Calculated properties

When ordered Hf0.5Zr0.5O2 [No. 166] (at 8 GPa) is calculated with PBE0@PBE, the calculated direct band gap is 6.459 eV. We ran DFT-PBEsol on ordered CuGa0.5Al0.5O2 [No. 164] and found that its calculated direct band gap is 2.115 eV. Experimentally, SbO2 (Pna21) has a band gap of 3.26 eV (powder, UV-vis absorption at room temperature). When beta-SbO2 is calculated with DFT (LDA), the calculated direct band gap is 2.013 eV. When Ba2LaSbO6 [No. 148] (+2% biaxial strain in the (0001) plane) is calculated with PBE0@PBE, the calculated direct band gap is 6.170 eV. When HfSi3C4 [No. 156] (at 15 GPa) is calculated with DFT (r2SCAN), the calculated direct band gap is 1.564 eV. When CaI2 [No. 58] is calculated with DFT-PBE, the calculated direct band gap is 3.415 eV. In experiments on Ga2AlN3 (alloy, P63mc), the band gap is 4.09 eV (film, photoluminescence peak). We ran DFT-PBEsol on Ga2AlN3 [Cmc21] (-0.8% biaxial strain in the (001) plane) and found that its calculated direct band gap is 2.640 eV. We ran DFT-PBEsol on ordered Ge0.25Si0.75O2 [No. 42] (at 6 GPa) and found that its calculated direct band gap is 5.012 eV. As measured, unstrained MgTa2O6 (P42/mnm) has a band gap of 4.28 eV (absorption edge in optical transmission). We ran HSE06@PBE on trirutile MgTa2O6 (+3.6% uniaxial strain along [001]) and found that its calculated direct band gap is 4.848 eV. As measured, unstrained TiO2 (anatase, I41/amd) has a smallest direct gap of 3.5 eV. When TiO2 [No. 152] (on the lattice of SnO2) is calculated with DFT-PBEsol, the calculated direct band gap is 3.670 eV. In the lab, SnS2 (CdI2 type (C6), P-3m1) shows a smallest direct gap of 2.88 eV (direct transition, optical absorption). We ran hybrid DFT (HSE06) on SnS2 [No. 227] and found that its calculated direct band gap is 2.069 eV. When ordered Na0.5Li0.5S [No. 194] (+3% biaxial strain in the (0001) plane, other dimensions held) is calculated with HSE06@PBE, the calculated direct band gap is 2.120 eV. When Cd2SnZnO4 [No. 25] (-1% uniaxial strain along [001]) is calculated with PBE+D3(BJ), the calculated direct band gap is 1.561 eV. When Pb2HgI6 [No. 156] is calculated with DFT-PBEsol, the calculated direct band gap is 1.484 eV. As measured, BP (F-43m) has a smallest direct gap of 4.25 eV (film, photo- and electroreflectance). We ran WC on wurtzite BP (at 2.5 GPa) and found that its calculated direct band gap is 2.739 eV. We ran HSE06@PBE on a two-dimensional structure of PbCl2 and found that its calculated direct band gap is 4.694 eV. When unstrained W0.5Mo0.5S2 (alloy, P63/mmc) is measured, the smallest direct gap is 1.86 eV (300 K, A exciton transition energy, exciton binding not added). We ran PBE+D3(BJ) on ordered W0.5Mo0.5S2 [No. 187] (+1% biaxial strain in the (0001) plane) and found that its calculated direct band gap is 1.432 eV. When ordered AlP0.5As0.5 [No. 160] (-1% biaxial strain in the (0001) plane) is calculated with DFT (r2SCAN), the calculated direct band gap is 2.600 eV. When Cd3Zn3S4Se2 [No. 156] is calculated with HSE06@PBE, the calculated direct band gap is 1.530 eV. When a two-dimensional structure of PbSn3O4 is calculated with hybrid DFT (HSE06), the calculated direct band gap is 3.581 eV. When Ga2AlAs3 [No. 156] is calculated with HSEsol, the calculated direct band gap is 1.294 eV. When Ba2Cd2BiAsF2 [P4mm] (+0.5% biaxial strain in the (001) plane) is calculated with DFT-PBE, the calculated direct band gap is 0.444 eV. When AlTaO4 [No. 115] (at 6 GPa) is calculated with GW (G0W0 from LDA), the calculated direct band gap is 5.012 eV. When a two-dimensional structure of InS is calculated with hybrid DFT (HSE06), the calculated direct band gap is 3.232 eV. We ran WC on In6WO12 [No. 148] and found that its calculated direct band gap is 2.075 eV. We ran DFT (r2SCAN) on ordered PbHf0.5Ti0.5O3 [No. 160] and found that its calculated direct band gap is 3.122 eV. When Si2N2O [Cmc21] (-3% biaxial strain in the (001) plane, other dimensions held) is calculated with GW (G0W0 from PBE), the calculated direct band gap is 7.705 eV. We ran GW (G0W0 from PBE) on orthorhombic FeSe2 (+2.4% uniaxial strain along [010]) (remark: doubtful) and found that its calculated direct band gap is 0.749 eV. In the lab, ZnTe (zincblende, F-43m) at ambient pressure shows a band gap of 2.3 eV. When ZnTe [P63mc] (at 4 GPa) is calculated with HSE06@PBE, the calculated direct band gap is 2.615 eV. When unstrained MgO (cubic, Fm-3m) is measured, the band gap is 7.5 eV. We ran HSE06@PBE on rock-salt MgO (-1.5% biaxial strain in the (111) plane) and found that its calculated direct band gap is 6.727 eV. When trigonal GeSb4Te7 is calculated with DFT-PBE (remark: doubtful: the gap is so narrow that the bands may be crossed or inverted), the calculated direct band gap is 0.107 eV. When ordered AlAs0.25Sb0.75 [No. 121] (-1.2% biaxial strain in the (001) plane) is calculated with PBE0@PBE, the calculated direct band gap is 2.267 eV.